Computed values

We ran SevenNet-l3i5 (machine-learned potential) on a neutral V_O center (next to 2 Ge and 1 Si) in HfGe2SiO8 (Cmmm, no. 65) (24-atom cell, from the pure elements) and found that its ΔE_f is 3.5 eV.

When FeCoSeTe (Pmm2, no. 25) is calculated with MACE-MPA-0 (machine-learned potential) (remark: doubtful: it includes the strain energy of another functional's geometry), the E_f is -0.2 eV/atom.

We ran PBE on the (100) surface plane of ordered Cs0.5Li0.5Br (P4/nmm, no. 129) (7.8 Å film) and found that its ionization potential (IP) is 5.8 eV.

When the (11-20) surface plane of TaPbS2 (P63/mmc, no. 194) (6.8 Å film) is calculated with PBE, the average nearest-neighbor distance ⟨d_NN⟩ is 2.531 angstrom, the film thickness measured between the outermost atomic centers is 5.078 angstrom and the minimum nearest-neighbour distance is 2.345 angstrom.

We ran PBEsol on D019 Mg3Sn and found that its a-axis lattice constant is 6.266 angstrom, its unit cell dimension c is 5.197 angstrom, its ρ is 3.601 g/cm3, its average nearest-neighbor distance ⟨d_NN⟩ is 3.127 angstrom and its minimum nearest-neighbour distance is 3.124 angstrom.

When WMoTe4 (Cm) is calculated with optB88-vdW, the hole conductivity effective mass (directional harmonic mean) is 1.196 mₑ.

When a neutral V_Ti center in tetragonal Be12Ti (52-atom cell) is calculated with LDA, the average DOS within approximately ±0.4 eV of the Fermi level is 0.207 states/eV per atom.

When the (11-20) surface plane of InY2AlN4 (P3m1, no. 156) (3.6 Å film) is calculated with HSE06@PBE, the ionization potential (IP) is 4.5 eV.

When a neutral Pd_Co center in CoNi3Pd4 (R-3m, no. 166) (32-atom cell, from the pure elements) is calculated with PBEsol, the ΔE_f is -0.3 eV.

When the (111) surface of Cu (Fm-3m) (10.3 Å film) is calculated with r²SCAN, the surface energy is 1.6 J m⁻². In experiments on Cu (Fm-3m), the mean surface energy is 1.72 J/m² (polycrystal).

When P substituting for Ge in SnPbGe2 (P-4m2) (12.5% P) is calculated with PBE, the average DOS within approximately ±0.4 eV of the Fermi level is 0.202 states/eV per atom.

We ran PET-OMat-S (machine-learned potential) on CsRbLa2Si8 (C2, no. 5) and found that its bulk modulus K is 53 GPa.

When the (100) surface of TiSi (Cmmm) (14.5 Å film) is calculated with PBEsol, the surface energy is 1.7 J m⁻².

We ran LDA on the (110) surface plane of alpha-CaF2 (9.4 Å film) and found that its computed lowest direct bandgap is 5.846 eV. Experiment gives bulk CaF2 (Fm-3m) a smallest direct gap of 12.1 eV (far-UV reflectance).

We ran PBEsol on a neutral V_Ca center in CaZn2Sb2 (P-3m1, no. 164) (30-atom cell, from the pure elements) and found that its ΔE_f is 2.9 eV.

When a (110)-cut slab of VB (about 8 Å thick, with Nb for the outermost V) is calculated with PBE, the average DOS within approximately ±0.2 eV of the Fermi level is 0.564 states/eV per atom.

When the (10-10) surface plane of Zr3CN2 (P-3m1, no. 164) (5.7 Å film) is calculated with PBE, the E_vac − E_F is 3.6 eV.

When a neutral As-on-Sb antisite (site 2 of 2) in Ga4PAsSb2 (P3m1) (32-atom cell, from the pure elements) is calculated with PBE (remark: doubtful: it includes the strain energy of another functional's geometry), the ΔE_f is -0.6 eV.

We ran PBE on rutile (TiO2) and found that its computed bandgap is 1.8 eV. In experiments on TiO2 (P42/mnm), the band gap is 3.0 eV (rutile).

We ran PBE on the (110) surface plane of CoPt2Ni (Pmmm, no. 47) (6.4 Å film) and found that its E_vac − E_F is 5.2 eV.

When Ga6As3PN2 (P1, no. 1) is calculated with r2SCAN+rVV10, the electron effective mass is 0.11 mₑ.

We ran LDA+U on a neutral Sn_i center in stannite Cu2CoSnS4 (32-atom cell) (remark: doubtful: the moment doesn't fit the electron count, so bands are partly filled on this k-mesh) and found that its total magnetic moment per cell is 1.222 μB and its largest single-site spin moment (m_max) is 2.110 μB.

When a sheet of HfS2 (P63mc) (2 layers) is calculated with HSE06, the ionization potential (IP) is 6.9 eV.

We ran rSCAN on a neutral V_Ge center (site 1 of 2) in HfSnGe2Si2N8 (P1, no. 1) (28-atom cell) and found that its total magnetic moment per cell is 2 μB and its largest single-site spin moment (m_max) is 0.513 μB.